Calculated properties

compound	space group	experiment	theory	result
Bi2MgO6Sn	R3	-	r2SCAN shifted to the HSE06 gap + SOC	n(0) 2.27; high-frequency dielectric constant 5.17; 589 nm refractive index 2.37; long-wavelength refractive-index anisotropy 0.057; Δn(589 nm) 0.077; Abbe coefficient 17
F6K3Lu	C2/m	F6K3Lu (phase not stated): refractive index = 1.487 (at 589 nm, greatest principal value, Ng' of crystal grains, may not be principal index)	r2SCAN shifted to the HSE06 gap	n(0) 1.39; high-frequency dielectric constant 1.93; 589 nm refractive index 1.39; long-wavelength refractive-index anisotropy 0.004; Δn(589 nm) 0.004; Abbe coefficient 110
ordered LiTe0.5S1.5	P2_1/c	-	r2SCAN shifted to the HSE06 gap	n(0) 2.68; high-frequency dielectric constant 7.16; 589 nm refractive index 3.18; long-wavelength refractive-index anisotropy 0.358; Δn(589 nm) 0.849; direct-transition absorption onset at α = 1 × 10⁴ cm⁻¹ 2.05 eV
Cl6FeRbRu	C2	-	r2SCAN+U+rVV10 shifted to the HSE06 gap	n(0) 1.91; high-frequency dielectric constant 3.64; 589 nm refractive index 1.91; long-wavelength refractive-index anisotropy 0.104; Δn(589 nm) 0.026; direct-transition absorption onset at α = 1 × 10⁴ cm⁻¹ 1.14 eV
MoS2	P-6m2	MoS2 (2H, P63/mmc): electronic permittivity = 6.25 (along c, infrared reflectivity); MoS2 (hexagonal, P63/mmc): refractive index = 4.7 (at 589 nm, single value for anisotropic crystal); MoS2 (layered, uniaxial, P63/mmc): size of the birefringence = 1.34 (at 1550 nm, optically negative, spectroscopic ellipsometry)	r2SCAN+rVV10 shifted to the HSE06 gap	n(0) 3.27; high-frequency dielectric constant 10.7; 589 nm refractive index 4.13; long-wavelength refractive-index anisotropy 0.833; Δn(589 nm) 1.788; direct-transition absorption onset at α = 1 × 10⁴ cm⁻¹ 2.14 eV
Sr2DyRuO6	P21/c	-	r2SCAN shifted to the HSE06 gap	n(0) 2.21; high-frequency dielectric constant 4.89; 589 nm refractive index 2.35; long-wavelength refractive-index anisotropy 0.022; Δn(589 nm) 0.047; direct-transition absorption onset at α = 1 × 10⁴ cm⁻¹ 2.90 eV
AsBaRbS4	P2_1/m	-	r2SCAN+rVV10 shifted to the HSE06 gap	n(0) 2.08; high-frequency dielectric constant 4.34; 589 nm refractive index 2.17; long-wavelength refractive-index anisotropy 0.050; Δn(589 nm) 0.067; Abbe coefficient 17
Li3Cr2TiO6	P-1	-	r2SCAN+U shifted to the HSE06 gap	n(0) 2.09; high-frequency dielectric constant 4.39; 589 nm refractive index 2.19; long-wavelength refractive-index anisotropy 0.229; Δn(589 nm) 0.334; direct-transition absorption onset at α = 1 × 10⁴ cm⁻¹ 2.37 eV
AgInMoO5	C2/c	-	r2SCAN shifted to the HSE06 gap	n(0) 2.04; high-frequency dielectric constant 4.16; 589 nm refractive index 2.11; long-wavelength refractive-index anisotropy 0.096; Δn(589 nm) 0.115; Abbe coefficient 20
Cl4LaNa	C2/c	-	r2SCAN+rVV10 shifted to the HSE06 gap	n(0) 1.75; high-frequency dielectric constant 3.06; 589 nm refractive index 1.77; long-wavelength refractive-index anisotropy 0.033; Δn(589 nm) 0.036; Abbe coefficient 43
Br5Cs2OU	I4mm	-	r2SCAN+U shifted to the HSE06 gap	n(0) 1.74; high-frequency dielectric constant 3.02; 589 nm refractive index 1.77; long-wavelength refractive-index anisotropy 0.011; Δn(589 nm) 0.008; Abbe coefficient 29
Cr5S8Zn	I-4m2	-	r2SCAN shifted to the HSE06 gap	n(0) 2.91; high-frequency dielectric constant 8.44; 589 nm refractive index 3.24; long-wavelength refractive-index anisotropy 0.010; Δn(589 nm) 0.228; direct-transition absorption onset at α = 1 × 10⁴ cm⁻¹ 1.66 eV
AuLaSSe2Sr	Cmcm	-	r2SCAN+rVV10 shifted to the HSE06 gap	n(0) 2.67; high-frequency dielectric constant 7.14; 589 nm refractive index 2.99; long-wavelength refractive-index anisotropy 0.030; Δn(589 nm) 0.101; direct-transition absorption onset at α = 1 × 10⁴ cm⁻¹ 2.19 eV
C16H24O6	P-1	-	r2SCAN+rVV10 shifted to the HSE06 gap	n(0) 1.65; high-frequency dielectric constant 2.73; 589 nm refractive index 1.68; long-wavelength refractive-index anisotropy 0.251; Δn(589 nm) 0.290; Abbe coefficient 32
F4InSb	P2_1/c	-	r2SCAN+rVV10 shifted to the HSE06 gap	n(0) 1.89; high-frequency dielectric constant 3.58; 589 nm refractive index 1.97; long-wavelength refractive-index anisotropy 0.109; Δn(589 nm) 0.143; Abbe coefficient 15
Ag2Cr2VS6	C2/m	-	r2SCAN shifted to the HSE06 gap	n(0) 3.01; high-frequency dielectric constant 9.03; 589 nm refractive index 3.10; long-wavelength refractive-index anisotropy 0.360; Δn(589 nm) 0.198; direct-transition absorption onset at α = 1 × 10⁴ cm⁻¹ 1.36 eV
CsLaO4Ti	P2_1/m	-	r2SCAN shifted to the HSE06 gap	n(0) 1.80; high-frequency dielectric constant 3.24; 589 nm refractive index 1.83; long-wavelength refractive-index anisotropy 0.101; Δn(589 nm) 0.109; Abbe coefficient 37
Ba2LuBiO6	R-3	-	r2SCAN shifted to the HSE06 gap	n(0) 2.07; high-frequency dielectric constant 4.28; 589 nm refractive index 2.13; long-wavelength refractive-index anisotropy 0.011; Δn(589 nm) 0.011; Abbe coefficient 20
TlTmTe2	R-3m	-	r2SCAN+rVV10 shifted to the HSE06 gap	n(0) 2.97; high-frequency dielectric constant 8.80; 589 nm refractive index 3.37; long-wavelength refractive-index anisotropy 0.096; Δn(589 nm) 0.103; direct-transition absorption onset at α = 1 × 10⁴ cm⁻¹ 2.59 eV
CeY2NpO8	Pmmm	-	r2SCAN shifted to the HSE06 gap	n(0) 2.46; high-frequency dielectric constant 6.03; 589 nm refractive index 3.09; long-wavelength refractive-index anisotropy 0.338; Δn(589 nm) 1.571; direct-transition absorption onset at α = 1 × 10⁴ cm⁻¹ 2.20 eV
ClSSrTl	R3m	-	r2SCAN+rVV10 shifted to the HSE06 gap	n(0) 2.13; high-frequency dielectric constant 4.53; 589 nm refractive index 2.23; long-wavelength refractive-index anisotropy 0.011; Δn(589 nm) 0.019; Abbe coefficient 15
F9K3Li2Pt	P-3m1	-	r2SCAN shifted to the HSE06 gap	n(0) 1.52; high-frequency dielectric constant 2.32; 589 nm refractive index 1.54; long-wavelength refractive-index anisotropy 0.011; Δn(589 nm) 0.013; Abbe coefficient 54
O6Pb2SbYb	C2/m	-	r2SCAN shifted to the HSE06 gap	n(0) 2.10; high-frequency dielectric constant 4.42; 589 nm refractive index 2.14; long-wavelength refractive-index anisotropy 0.019; Δn(589 nm) 0.025; Abbe coefficient 36
GeNpO5Tl	C2/c	-	r2SCAN shifted to the HSE06 gap	n(0) 2.08; high-frequency dielectric constant 4.32; 589 nm refractive index 2.16; long-wavelength refractive-index anisotropy 0.053; Δn(589 nm) 0.052; direct-transition absorption onset at α = 1 × 10⁴ cm⁻¹ 2.63 eV